DFT results

[HSE06@PBE] AlGa2N3 (space group P3m1, no. 156): calculated electronic band gap = 3.44 eV [lab value: AlGa2N3 (alloy, P63mc): band gap = 4.09 eV (film, photoluminescence peak)]
[DFT (PBEsol)] FeNaO2 (space group R-3m, no. 166), ISPIN = 1: calculated electronic band gap = 0.00 eV
[GLLB-SC] HfSiO4 (space group P2), +3% shear strain between [001] and [010]: calculated electronic band gap = 8.34 eV [lab value: unstrained HfSiO4 (amorphous): band gap = 6.0 eV]
[PBE+D3(BJ)] beta-BiI (space group C2/m), +3% uniaxial strain along [100], other dimensions held: calculated electronic band gap = 0.63 eV [lab value: BiI (C2/m): band gap = 0.14 eV (ARPES on cleaved)]